At the r2SCAN+rVV10 level, SnCoTi [F-43m, no. 216] (remark: in its own antiferromagnetic order) shows a total magnetic moment per atom of 0.00 Bohr magnetons per atom. In the lab, SnCoTi (F-43m) shows a saturation moment per atom of 0.119 μB (C1_b half-Heusler).
According to PBE+D3, spinel CdEr2S4 has an atomic volume of 24.4 Å³ per atom. Experiment gives CdEr2S4 (Fd-3m) a volume of 24.42 Å³/atom (diffraction).
According to PBE0, zinc-blende gallium mononitride has a calculated direct gap Eg^dir of 3.69 eV. Measurements on GaN (F-43m) find a band gap of 3.3 eV (zincblende, 0 K, direct).
According to HSE06+D3, Ce15B8N25 [R-3c, no. 167] has a Ce spin moment of 0.92 μB.
At the r2SCAN+D4 level, wurtzite zinc monoxide [P6_3mc, no. 186] shows a modulus of elasticity in shear (isotropic) of 41.1 GPa, an aggregate Young's modulus of 113 GPa, a ν (polycrystalline) of 0.377, an elastic constant C11 of 212 GPa, an elastic constant C12 of 132 GPa and an elastic constant C13 of 117 GPa. Experiment gives ZnO (P63mc) a shear modulus of 46 GPa (wurtzite, single crystal, average computed from measured stiffnesses), a Young's modulus of 124 GPa (wurtzite, Voigt average from measured single-crystal stiffnesses), a Poisson's ratio of 0.36 (polycrystal, 298 K), a C11 of 209 GPa (zincite, single crystal, 298 K), a C12 of 121.1 GPa (single crystal, 300 K) and a C13 of 105.1 GPa (zincite, single crystal, 298 K).
At the BLYP level, Ti3AlC2 [P63/mmc] shows a lattice parameter along the a axis of 3.118 angstrom and a lattice parameter c of 18.791 angstrom. Experimentally, it has a = 3.08 Å (powder XRD).
According to r2SCAN0, LuCd4O(BO3)3 [Cm] (on the r2SCAN structure) has a calculated Eg of 4.83 eV.
According to optB86b-vdW, covellite CuS [P63/mmc] has a formation energy of -0.23 eV/atom. When it is measured, the formation enthalpy is -53.1 kJ/mol, or -0.275 eV/atom (covellite, 298.15 K).